Calculated properties

Task: estimate the LC-ωPBE result for yellow-phase cesium lead triiodide (structure from r2SCAN with the rVV10 vdW correction).
Answer: computed VBM–CBM gap 7.57 eV

When BaZrS3 (Pnma) is measured, the band gap is 1.78 eV (powder, diffuse reflectance).
Q: What does optB86b-vdW give for perovskite barium zirconium sulfide (Pnma, No. 62)?
A: The computed VBM–CBM gap is 1.03 eV.

Q: What does DFT-HSE06 give for Rb<sub>2</sub>AgVS<sub>4</sub> (Fddd, No. 70) (structure from r2SCAN with the rVV10 vdW correction)?
A: The computed VBM–CBM gap is 2.37 eV.

As measured, Sb2Te3 (R-3m) has a band gap of 0.3 eV (tetradymite, 298 K).
Task: estimate the LC-ωPBE result for α-antimony(III) telluride (structure from r2SCAN with the rVV10 vdW correction).
Answer: computed VBM–CBM gap 3.56 eV

Task: estimate the B3LYP result for K<sub>2</sub>Hg(CN)<sub>4</sub> (potassium tetracyanomercurate) (Fd-3m, No. 227).
Answer: computed VBM–CBM gap 7.73 eV

Measurements on SbAs (R3m) find a band gap of 0 eV (metallic, no gap).
Task: estimate the HSE06, corrected for spin-orbit coupling result for SbAs (antimony arsenide) (R3m, No. 160).
Answer: computed VBM–CBM gap 0.00 eV

Q: What does RPBE give for LiAlSi2O6 (C2/c)?
A: The computed VBM–CBM gap is 5.31 eV.

Experiment gives BaAg2SnS4 (I222) a band gap of 1.88 eV (orthorhombic, single crystal).
Task: estimate the r2SCAN+D3 result for BaAg2SnS4 (I222).
Answer: computed VBM–CBM gap 0.76 eV

Q: What does DD-RSH-CAM give for KSi<sub>2</sub>P<sub>3</sub> (C2/c, No. 15) (single point on the r2SCAN geometry)?
A: The computed VBM–CBM gap is 1.90 eV.

Measurements on SrTe (Fm-3m) find a smallest direct gap of 3.6 eV (optical spectroscopy).
Task: estimate the DFT-HSE06 result for NaCl-type strontium telluride.
Answer: computed VBM–CBM gap 2.47 eV

Experiment gives GaN (P63mc) a band gap of 3.4 eV (hexagonal).
Q: What does r2SCAN's gap plus its shift to 300 K, by r2SCAN's harmonic phonons, and in part a learned potential's expansion of a structure that it relaxed and DFT didn't give for wurtzite GaN (P63mc) (on the r2SCAN structure)?
A: The computed VBM–CBM gap is 2.04 eV.

When AgNbO3 (Pbcm) is measured, the band gap is 2.8 eV (polycrystal, UV-vis absorption).
Task: estimate the r2SCANh result for orthorhombic silver niobate (Pbcm, No. 57) (single point on the r2SCAN geometry).
Answer: computed VBM–CBM gap 2.90 eV